Computed values

Compound & Space group & Case & expt. & Theory & V/N [Å³/atom] \\
\hline
Ti3Pt & Pm-3n & - & volume = 15.91 Å³/atom (diffraction) & r²SCAN+rVV10 & 15.8 \\
Mo$_{15}$BiY$_{16}$O$_{48}$ & P$\bar{1}$, triclinic & - & - & r²SCAN+U & 12.6 \\
double perovskite TiZnLa$_2$O$_6$ & - & - & volume = 12.33 Å³/atom (diffraction) & hybrid DFT (HSE06) & 12.3 \\
Cs$_3$CO$_3$Cl & Pnma, orthorhombic & - & - & r²SCAN+rVV10 & 26.3 \\
Al$_5$Cu$_6$ & Cm, monoclinic & - & - & DFT (r2SCAN) & 13.3 \\
PdZr$_{16}$As$_{15}$ & Im$\bar{3}$m, cubic & - & - & DFT (r2SCAN) & 20.3 \\
Hf$_{23}$CdN$_{12}$ & Pmm2, orthorhombic & no spin & - & DFT (r2SCAN) & 15.4 \\
Al$_7$MnGd$_8$O$_{24}$ & P$\bar{1}$, triclinic & - & - & hybrid DFT (HSE06) & 10.5 \\
Ti$_{32}$C$_{16}$N$_{16}$S & Cm, monoclinic & no spin & - & DFT (r2SCAN) & 9.9 \\
Ga$_2$Si$_2$O$_7$ & C2/c, monoclinic & - & - & DFT (r2SCAN) & 11.1 \\
Pd$_3$NiS$_4$ & P4$_2$/m, tetragonal & - & - & DFT (r2SCAN) & 16.7 \\
In$_3$AsTeSe$_2$ & Cm, monoclinic & - & - & r²SCAN+rVV10 & 31.0 \\
InScY$_2$ & Cmcm, orthorhombic & - & - & DFT (r2SCAN) & 27.2 \\
Sn$_4$Mg$_4$Ca$_3$ & Immm, orthorhombic & - & - & r²SCAN+rVV10 & 26.2 \\
lautite (CuAsS) & Pnma & - & volume = 19.37 Å³/atom (diffraction) & DFT (r2SCAN) & 19.3 \\
Ir$_2$BaSi$_2$ & P2$_1$/c, monoclinic & - & - & DFT (r2SCAN) & 20.6 \\
Os$_2$NiU & P4/mmm, tetragonal & - & - & DFT (r2SCAN) & 15.3 \\
orthorhombic SnSrO$_3$ & Pnma, orthorhombic & - & volume = 13.07 Å³/atom (diffraction) & r²SCAN+rVV10 & 13.2 \\
Mg2CdZn2Se5 & Imm2 & - & - & DFT (r2SCAN) & 25.3 \\
SnH$_3$CPO$_3$ & P2$_1$/c, monoclinic & - & volume = 12.76 Å³/atom (293 K, diffraction) & r²SCAN+rVV10 & 12.3 \\
orthorhombic K₂CuTaS₄ & Fddd, #70 & - & - & DFT (r2SCAN) & 26.6 \\
1T-SiTe$_2$ & - & - & - & vdW-DF3-opt2 & 27.3 \\
Sc5Ru3 & P63/mcm & - & - & DFT (r2SCAN) & 18.8 \\
ScCu$_2$YTe$_4$ & P2/m, monoclinic & - & - & hybrid DFT (HSE06) & 27.6 \\